First-principles data

## Al2AsSb (P3m1), (11-20) face, film 6.3 angstroms in thickness
HSE06@PBE results
computed minimum direct band gap: 1.468 eV

## germanium oxide (P43212)
HSE06 hybrid DFT results
computed minimum direct band gap: 5.115 eV
lab value: GeO2 (rutile, P42/mnm): band gap = 4.68 eV (10 K, optical absorption)

## gamma-gallium monoselenide (R3m), free-standing 2D crystal, number of layers: 2
HSE06@PBE results
computed minimum direct band gap: 2.278 eV
lab value: GaSe (R3m): band gap = 2.3 eV (film, doped, 3 layers, 77 K, Scanning tunnelling spectroscopy)

## Ga3As2Sb (Imm2), (010) surface, 18.5 Å film
HSE06@PBE results
computed minimum direct band gap: 1.071 eV

## OsMg2H6 (Fm-3m), (111) face, film 15.3 angstroms in thickness
SCAN results
computed minimum direct band gap: 3.703 eV

## SnGeTe2 (C2/m), (11-20) surface, 8.6 Å film
HSE06 hybrid DFT results
computed minimum direct band gap: 0.801 eV

## YScInN3 (P3m1), (11-20) surface, 8.4 Å film
revPBE results
computed minimum direct band gap: 0.840 eV

## trigonal indium sulphide (P-3m1), free-standing 2D crystal, number of layers: 2
LDA (VWN) results
computed minimum direct band gap: 0.800 eV
lab value: bulk In2S3 (β, I41/amd): smallest direct gap = 2.03 eV (300 K, optical)

## Al2Ga2InAs5 (Cm), (010) face, film 4.1 angstroms in thickness
r2SCAN meta-GGA results
computed minimum direct band gap: 2.104 eV

## zirconium nitride fluoride (F-43m)
HSE06 hybrid DFT results
computed minimum direct band gap: 5.300 eV

## hexagonal GaTe (P63/mmc), sheet, 3 layers
DFT-LDA results
computed minimum direct band gap: 0.998 eV
lab value: GaTe (P63/mmc): smallest direct gap = 1.45 eV (film, optical transmission)

## zinc monoxide (P42/mnm), (100) face, film 8.3 angstroms in thickness
GGA-PBE results
computed minimum direct band gap: 1.148 eV
lab value: bulk ZnO (P63mc): band gap = 3.37 eV (300 K)